Simulation summary

tetragonal AgLaOSe (102) surface (space group No. 129)
functional: r²SCAN
γ$_{surf}$: 0.63 J m-2

Mg2ZnWO6 (space group R3)
functional: r²SCAN
formation energy: -2.49 eV per atom

orthorhombic Ti$_{2}$ScN$_{2}$ (105) surface (space group No. 71)
functional: r²SCAN+rVV10
γ$_{surf}$: 2.08 J m-2

triclinic (NO$_{2}$)AsF$_{6}$ (nitronium hexafluoroarsenate) (space group No. 2)
functional: r²SCAN+rVV10
V/N: 12.0 Å3/atom

hexagonal Ti$_{35}$Mg (space group No. 187)
functional: LDA
V/N: 16.2 Å3/atom

orthorhombic Al$_{8}$In$_{8}$BeZn$_{7}$O$_{32}$ (space group No. 42)
functional: r²SCANh
formation energy: -2.30 eV per atom

rhombohedral In$_{4}$ZnP$_{4}$S (space group No. 160), Cl$_{\mathrm{i}}$ center
functional: r²SCAN, against HSE06's band edges
donor depth below E$_{c}$: 1.17 eV
acceptor CTL w.r.t. VBM: 0.17 eV
ionisation energy of the defect's deepest level with respect to the closer band edge: 0.17 eV

orthorhombic NiHg$_{7}$Rb$_{16}$F$_{32}$ (space group No. 47)
functional: r²SCAN0
calculated VBM–CBM gap: 4.70 eV

K3Tl3Bi2 (space group Cmcm), (010) surface
functional: RPBE
remark: on (010), next to Bi, K and Tl
dissociative adsorption barrier of gas-phase H$_{2}$ (RPBE): 1.169 eV
DFT-RPBE transition state energy for dissociative chemisorption of H$_{2}$: 1.17 eV
RPBE dissociative adsorption energy of H$_{2}$ (adjacent fragments): 1.16 eV

AgIn3Sb2Te2 (space group P-4m2)
functional: r²SCAN+rVV10
calculated direct gap E$_{g}$^dir: 0.10 eV

Bi(N3)3 (space group P-1)
functional: r²SCAN+rVV10, without spin-orbit coupling, over all directions
average electron effective mass: 1.21 mₑ

monoclinic IrSnSe (010) surface (space group No. 4)
functional: r²SCAN
remark: may be polar
γ$_{surf}$: 1.21 J m-2

Ca4In2N (space group I41/amd), (101) surface
functional: RPBE
remark: on (101), next to Ca, In and N
RPBE dissociative adsorption energy of N$_{2}$ (adjacent fragments): 0.74 eV

trigonal Ta$_{4}$Ca$_{5}$O$_{15}$ (space group No. 165)
functional: r²SCAN
formation energy: -3.27 eV per atom

Be31CrO32 (space group Cm)
functional: r²SCAN
calculated density: 3.00 g/cm^3
energy above the lowest-energy combination of other phases: 66 meV atom⁻¹
cohesive energy of the solid: 6.20 eV per atom

cubic ordered In$_{0.25}$Ga$_{0.75}$As (space group No. 215)
functional: r²SCAN
shear modulus: 41 GPa
elastic modulus: 102 GPa

hexagonal Rb$_{2}$Se$_{2}$ (space group No. 189)
functional: r²SCAN
bulk elastic modulus: 15 GPa

cubic ordered GaAs$_{0.75}$P$_{0.25}$ (space group No. 215)
functional: r²SCAN
V/N: 22.1 Å3/atom

orthorhombic ZnSmCsTe$_{3}$ (010) surface (space group No. 63)
functional: r²SCAN+rVV10
remark: 4f levels left out
VBM depth below vacuum: 3.01 eV

hexagonal TaSc$_{3}$N$_{4}$ (space group No. 194)
functional: r²SCAN
formation energy: -2.02 eV per atom

orthorhombic Pd$_{2}$Se$_{3}$ (space group No. 59)
functional: r²SCAN+rVV10
formation energy: -0.27 eV per atom

cubic BiK$_{3}$O$_{3}$ (space group No. 217)
functional: r²SCAN
calculated density: 4.07 g/cm^3
energy above the lowest-energy combination of other phases: -86 meV atom⁻¹
cohesive energy of the solid: 3.43 eV per atom

cubic ordered V$_{3}$Ge$_{0.5}$Si$_{0.5}$ (space group No. 200), no spin
functional: r²SCAN
V/N: 13.0 Å3/atom

monoclinic V$_{4}$NaO$_{8}$ (space group No. 8)
functional: HSE06
calculated VBM–CBM gap: 1.70 eV

Gd7Sc8RuO16 (space group Pm)
functional: r²SCAN
remark: the magnetic order is undecided
maximum on-site magnetic moment: 6.87 μB
saturation magnetization: 0.00 T
absolute DOS spin polarization at E$_{F}$: 29 %

hexagonal Tb2NiAs2 (space group P6_3/mmc, No. 194), H at an interstitial site (H_i)
functional: r²SCAN
remark: 4f moments left out
binding energy E$_{b}$ of one inserted H atom: 0.02 eV
relaxation volume of one H interstitial: 1.8 Å^3
Δμ$_{tot}$ of the cell upon incorporation of a single H atom: 0.00 μB

rhombohedral OsNd$_{6}$O$_{12}$ (space group No. 148)
functional: HSE06, on the structure from r²SCAN, of the electrons alone, at long wavelengths
birefringence δ: 0.066
index of refraction: 2.107

trigonal Fe$_{2}$Si (diiron silicide) (space group No. 164), (0001) facet
functional: r²SCAN
meta-GGA (r2SCAN) adsorption energy for *O: -0.50 eV
meta-GGA (r2SCAN) adsorption energy for *N: -0.70 eV
E$_{ads}$(N) − E$_{ads}$(O) (r2SCAN): -0.196 eV

BaCu2GeS4 (space group P3121)
functional: DD-r²SCANH with spin-orbit coupling
calculated VBM–CBM gap: 2.48 eV
experiment: band gap 2.47 eV (powder)

tetragonal MoTaN (001) surface (space group No. 129)
functional: r²SCAN
vacuum work function: 2.68 eV

rhombohedral BiGdTe$_{3}$ (space group No. 166)
functional: HSE06
calculated VBM–CBM gap: 1.38 eV

tetragonal SnCdAg$_{2}$Te$_{4}$ (space group No. 121), H$_{\mathrm{i}}$ center
functional: r²SCAN, against HSE06's band edges
defect formation energy of interstitial hydrogen in the +1 charge state for E$_{F}$ at the top of the valence band: 1.16 eV